DFT results

Calculations on Au5Sn (R32) with r²SCAN+rVV10 yield a calculated band gap of 0.0 eV. As measured, Au5Sn (R32) has a band gap of 0 eV (a metal, no gap). With BEEF-vdW, we obtain for Al2SiO (I-42d) a density of states within about 0.2 eV of the Fermi level of 0.060 states/eV per atom. Calculations on CoReSe₄ (Cmmm) with MVS yield a density of states within about 0.2 eV of the Fermi level of 0.842 states/eV per atom. Calculations on Cr₂Pd₃Pt₃ (Fmmm) (AFM, alternating (001) planes) with GGA-PBEsol (remark: doubtful) yield an energy relative to the ferromagnetic start of 123.8 meV per Cr atom. With r²SCAN, we obtain for PdAuIn (I4mm) (-1.5% [001] uniaxial strain) a mean transverse strain of 0.742 %. Calculations on PdS₆Br₂ (P-1) (+1% [001] uniaxial strain, lateral dimensions fixed) with r²SCAN+rVV10 yield a hole mass (harmonic mean over directions) of 1.299 m_e, an energy relative to the unstrained cell of 0.213 meV/atom and a uniaxial stress, positive in tension of 0.407 GPa. With WC, we obtain for SrHOF (P6₃mc) (remark: doubtful) a hole mass (harmonic mean over directions) of 5.046 m_e. Calculations on Ca₆SiGeO₂ (P4/mmm) with HSE yield a calculated smallest direct gap of 0.476 eV, a shear modulus (Hill average) of 55.18 GPa, a Young's modulus (Hill average) of 128.4 GPa, an elastic constant C11 of 136.8 GPa, an elastic constant C12 of 27.04 GPa and an elastic constant C13 of 27.05 GPa. As measured, Ca6SiGeO2 (alloy, Pnma) has a band gap of 0.84 eV (diffuse reflectance). With GGA-PBEsol, we obtain for Cu₂NiSn (R3m) (at a pressure of 5 GPa) a density of states within about 0.2 eV of the Fermi level of 0.401 states/eV per atom. With GGA-PBEsol, we obtain for KCdCl₂Br (P4/mmm) a shear modulus (Hill average) of 13.20 GPa, a Young's modulus (Hill average) of 34.99 GPa, an elastic constant C11 of 63.98 GPa, an elastic constant C12 of 20.04 GPa and an elastic constant C13 of 18.46 GPa. Calculations on MoWO₆ (P4mm) ((001) in-plane biaxial strain of -3%, no out-of-plane cell relaxation) with GGA-PBEsol (remark: without LO-TO splitting) yield a highest zone-center phonon of 1118 cm⁻¹. With HSE, we obtain for Mg₄Se₃S (P-43m) a calculated smallest direct gap of 3.744 eV.